First-principles data

Formula, Space group, Case, experiment, Theory, Remark, Highest zone-center phonon frequency [cm-1]
Hg8S7Se, #156, -, -, Stillinger-Weber (force field), without LO-TO splitting, 347
half-Heusler MgNiBi, F-43m, -, -, CHGNet 0.3.0 (machine-learned potential), without LO-TO splitting, 164
MgTi, R-3m, on the lattice of MgHf, -, r2SCAN, without LO-TO splitting, 216
indium gallium selenide InGaSe2, -, "freestanding sheet, +1.2% in-plane biaxial strain", -, PET-OMat-S (machine-learned potential), without LO-TO splitting, 248
MoW2Ge2Si4, #8, -, -, MACE-MPA-0 (machine-learned potential), without LO-TO splitting, 375
cobalt zirconium silicide Co2ZrSi2, #139, uniaxial strain ∥ [110]: -0.75%, -, SevenNet-0 (machine-learned potential), without LO-TO splitting, 452
magnesium manganese arsenide Mg7MnAs4, #111, -, -, MACE-MPA-0 (machine-learned potential), without LO-TO splitting, 346
TiSiC2, #156, "ε = -3% along [0001], all other strain components zero", -, PBE, without LO-TO splitting, 824
PbSnSSe, P4/mmm, +2% uniaxial strain along [110], -, PBE, without LO-TO splitting, 103
beryllium, #194, "(0001) biaxial strain, ε = +0.8%", -, AM05, doubtful; without LO-TO splitting, 803
W-Ni compound WNi, #123, "(001)-plane biaxial strain: -3.6%, cell clamped out of plane", -, PBE, without LO-TO splitting, 286
Rb2PtC2, P-3m1, -, "highest zone-centre phonon = 1833 cm⁻¹ (powder, Raman)", PBEsol, without LO-TO splitting, 1805